Computed values

compound  space group  system  expt.  method  formation energy [eV/atom]
ammonium lanthanum sulfate  P2₁/m  -  -  r2SCAN  -1.67
CsBiO₂  C2/c  -  -  r2SCAN  -1.45
CaLaRu₄B₄  P4/mmm  -  -  r2SCAN+rVV10  -0.45
SrAuAl  Imm2  -  -  r2SCAN  -0.64
BaPt₂  P4₃32  -  -  PBE  -0.53
CsLaCdTe₃  Cmcm  -  -  r2SCAN  -1.39
SmInO3  P63cm  -  -  r2SCAN  -2.81
In₃Ta₃O₆(BO₃)₂  P31m  -  -  r2SCAN  -2.43
cesium triiodide  R3̄m  -  CsI3 (orthorhombic, Pnma): formation enthalpy = -361 kJ/mol  PBE  -0.81
NaCdSb  Pnma  -  -  r2SCAN+rVV10  -0.42
YOs₂SiC  Cmcm  -  -  r2SCAN  -0.59
PdAg₃  I4/mmm  -  -  r2SCAN  -0.07
RbLa₃Te₄  R3̄m  -  -  r2SCAN  -1.79
B2 ScRu  Pm3̄m  -  formation enthalpy = -89 kJ/mol (powder, direct synthesis calorimetry)  r2SCAN+rVV10  -0.55
MgCo₃SiB  P6̄2m  no spin  -  r2SCAN  -0.30
rhodium monoboride  P6₃/mmc  -  -  r2SCAN+rVV10  -0.43
Ba2OSe  P4/nmm  -  -  HSE06+D3  -2.53
Li₂TeCl₆  P3̄1m  -  -  r2SCAN+rVV10  -1.34
Cs2Pd3Bi3  P-6m2  -  -  r2SCAN+rVV10  -0.36
SrCdZnO₃  Cmcm  -  -  r2SCAN  -1.85
Pt(CN)₂  Cm  -  -  r2SCAN  0.21
LiHf₂N₃  Immm  -  -  PBE  -1.41
NaZnP  P6₃/mmc  -  -  r2SCAN+rVV10  -0.54
Ba₅Re₃O₁₅Br  P6₃cm  -  -  r2SCAN+rVV10  -2.61